Calculated properties

Calculations on Nb1 Si1 W1 (space group P-62m) with PET-OMat-S (machine-learned potential) yield a cell volume per atom of 15.7 A^3/atom.
With PBEsol, we obtain for Ge1 Sc2 Se2 Te2 (space group I-4m2) a ρ_calc of 5.337 g cm⁻³, an average nearest-neighbor distance of 2.771 Å, a unit cell dimension a of 5.598 Å, a c-axis lattice parameter of 11.43 Å and a mean Sc-site bond distance (CN = 6) of 2.792 Å.
With rev-vdW-DF2, we obtain for Ge2 Sb4 Se3 Te5 (space group R3m) an enthalpy of formation of -0.16 eV/atom.
With PET-OMAD-S (machine-learned potential), we obtain for Ge1 Nb1 Si7 W3 (space group I4mm) a cell volume per atom of 13.8 A^3/atom.
With PBE, we obtain for Cd6 S1 Se2 Te3 (space group Cm) (biaxial ε_∥ = -2.25%, (001) plane) a strain energy per atom of 5.676 meV/atom and a direction-averaged in-plane stress σ_ip (positive for tension) of -1.250 GPa.
With MACE-MPA-0+D3(BJ) (machine-learned potential), we obtain for Sc3In2N5 (space group R-3m) an enthalpy of formation of -1.20 eV/atom.
With PBEsol, we obtain for Hf2 O9 Sr3 Ta1 (space group P-3m1) a cell volume per atom of 13.5 A^3/atom.
Calculations on Hf3 O8 Zr1 (space group P-43m) with LDA yield a directionally averaged hole effective mass (harmonic mean) of 1.286 m_0.
Calculations on Au1 Cs1 Se1 (space group Cmcm) (biaxial ε_∥ = +0.75%, (001) plane) with MACE-MPA-0 (machine-learned potential) yield a strain energy per atom of 0.248 meV/atom and a direction-averaged in-plane stress σ_ip (positive for tension) of 0.135 GPa.
Calculations on La1 Ni2 Pb1 Si1 (space group I4mm) with PBEsol yield an enthalpy of formation of -0.51 eV/atom.
Calculations on zinc-blende aluminum phosphide (space group F-43m) with LDA yield a cell volume per atom of 20.2 A^3/atom.
Calculations on vanadium disilicide (VSi2) (space group I4/mmm) with PBE yield a cell volume per atom of 12.8 A^3/atom. In experiments on VSi2 (P6422), the volume is 12.82 Å³/atom (diffraction).
With PBE, we obtain for Ba1 Ca1 O6 Ti2 (space group Amm2) a cell volume per atom of 12.6 A^3/atom.
With PBEsol, we obtain for Cd1 S5 Sn4 (space group I4/mmm) a cell volume per atom of 23.1 A^3/atom.
With PBEsol, we obtain for Re1 S1 Te1 (space group R3m) a near-Fermi-level density of states (DOS, window half-width ≈ 0.2 eV) of 0.742 states/eV per atom and an average Fermi velocity of 3.242 10⁵ m/s.
With PBE+U, we obtain for Na4Ag2Co3O6 (space group C2/c) a unit cell dimension a of 12.16 Å, a lattice constant b of 12.57 Å, a c-axis lattice parameter of 5.870 Å and a conventional-cell β of 116.5 deg.